DFT results

Compound	Symmetry	Case	measured	Method	Remark	Result
CdZn3STe3	Amm2	-	-	OFR2	-	directional harmonic mean hole mass ⟨1/m_h*⟩⁻¹ 0.235 m₀
Sc1 Ti5	P-62m, No. 189	-	-	DFT-r2SCAN	-	ΔH_f 0.0 eV per atom
Cu1 Hf1 In1 Pd1	F-43m, No. 216	(110) in-plane biaxial strain of +3%	-	DFT-HSE06	-	minimum optical phonon frequency ω_min at the Γ point (imaginary modes negative) 84.80 cm^-1
NbPtIr4	F-43m	-	-	DFT-PBEsol	-	Poisson's ratio (Hill) 0.331; speed of sound (longitudinal, polycrystalline) 4.959 km/s; polycrystalline transverse sound velocity 2.493 km/s; Debye temperature (elastic) 333.7 K
Al1 La1 Pt1	P4/nmm, No. 129	-	-	HSEsol+SOC	-	theoretical electronic band gap 0.0 eV
NiTi	P21/m	-1% uniaxial strain along [100]	-	PET-OMAD-S (machine-learned potential)	-	minimum optical phonon frequency ω_min at the Γ point (imaginary modes negative) 157.7 cm^-1
Al2 In1 N3	Imm2, No. 44	(010) in-plane biaxial strain of -0.5%	-	GAM	-	ΔE vs. the undeformed cell 0.770 meV per atom; average in-plane normal stress (+ tensile, − compressive) -1.767 GPa
Ag1 Al2 Cu1 Te4	I-4, No. 82	-	-	PET-MAD-S 1.6 (machine-learned potential)	-	direction-averaged lattice contribution to the thermal conductivity at 300 K 4.194 W/m·K; phonon thermal conductivity perpendicular to the c-axis at 300 K 4.348 W/m·K; κ_L along the c axis at 300 K 3.887 W/m·K; mean κ_lat of the monoisotopic crystal at T = 300 K 4.240 W/m·K
Cs2TaOI4Br	I4mm	-	-	OFR2	-	V/N 39 Å^3/atom
Al1 Bi3 Ga3 N1	Pmm2, No. 25	-	-	DFT-r2SCAN	-	minimum optical phonon frequency ω_min at the Γ point (imaginary modes negative) -63.77 cm^-1
B2 Br1 Ca4 Cl1 O6	P3m1, No. 156	-	-	DFT-r2SCAN	-	minimum optical phonon frequency ω_min at the Γ point (imaginary modes negative) -114.1 cm^-1; ⟨ε_∞⟩ 2.982; polarization-averaged long-wavelength refractive index 1.727; optical anisotropy Δn (n_e − n_o) -0.034
Au1 Mg1 Rb1 Se2	P2/c, No. 13	-	-	r²SCAN+D3(BJ)+SOC	doubtful	m_e* 0.37 m₀
C1 Si5	P3m1, No. 156	-	-	GFN1-xTB (tight binding)	without LO-TO splitting	top zone-centre optical mode 635 cm^-1
wurtzite indium phosphide	-	(11-20) in-plane biaxial strain of -0.8%	unstrained InP (F-43m): electron mobility 5400 cm²/(V s) (300 K, handbook's upper value for pure samples); unstrained InP (zincblende, F-43m): hole mobility 0.015 m²/(V s) (298 K)	PBEsol on HSE06 bands + spin-orbit coupling	-	directionally averaged electron mobility at 300 K 3524 cm2/V·s; electron mobility μ_n (avg. in strained plane, T = 300 K) 3582 cm2/V·s; electron mobility perpendicular to the strained plane at 300 K 3408 cm2/V·s; hole mobility μ_h at 300 K (averaged over directions) 196.7 cm2/V·s; average μ_h in the strain plane at 300 K 234.1 cm2/V·s; hole mobility μ_h normal to the plane of strain at 300 K 122.0 cm2/V·s
Ge1 S1 Sn1 Te1	R3m, No. 160	-	-	MACE-MPA-0 (machine-learned potential)	-	ΔH_f -0.2 eV per atom
Al1 As6 In6 P1	R3m, No. 160	-	-	DFT-r2SCAN	-	m_e* 0.03 m₀
Ba1 Ir1 Ni1 O6 Sr1	F-43m, No. 216	-	-	DFT-HSE06	without LO-TO splitting	top zone-centre optical mode 789 cm^-1
Cd1 Mg1 Mn4 Te6	P3m1, No. 156	-	-	MS0	not the ground state	directional harmonic mean hole mass ⟨1/m_h*⟩⁻¹ 0.257 m₀; largest local magnetic moment (spin contribution) 4.509 Bohr magnetons
dihafnium sulfide	P6_3/mmc, No. 194	-	-	DFT-r2SCAN	-	bulk modulus B 143 GPa
manganese telluride	Cmc2_1, No. 36	-	MnTe (P63/mmc): band gap 1.27 eV	PBEsol+SOC	-	theoretical electronic band gap 1.1 eV
As2 Ga1 In5 P4	C2, No. 5	-	-	PET-OMAD-S (machine-learned potential)	-	bulk modulus B 62 GPa
La2Cu2In	Immm	-	-	PET-OMat-S (machine-learned potential)	-	bulk modulus B 53 GPa
Nb1 Ru3	P6_3/mmc, No. 194	-	-	optB88-vdW	-	V/N 15 Å^3/atom
delafossite silver aluminate	R-3m, No. 166	(10-10) in-plane biaxial strain of +1.5%	unstrained AgAlO2 (P63/mmc): volume 11.09 Å³/atom (diffraction)	PET-MAD-S 1.6 (machine-learned potential)	-	V/N 11 Å^3/atom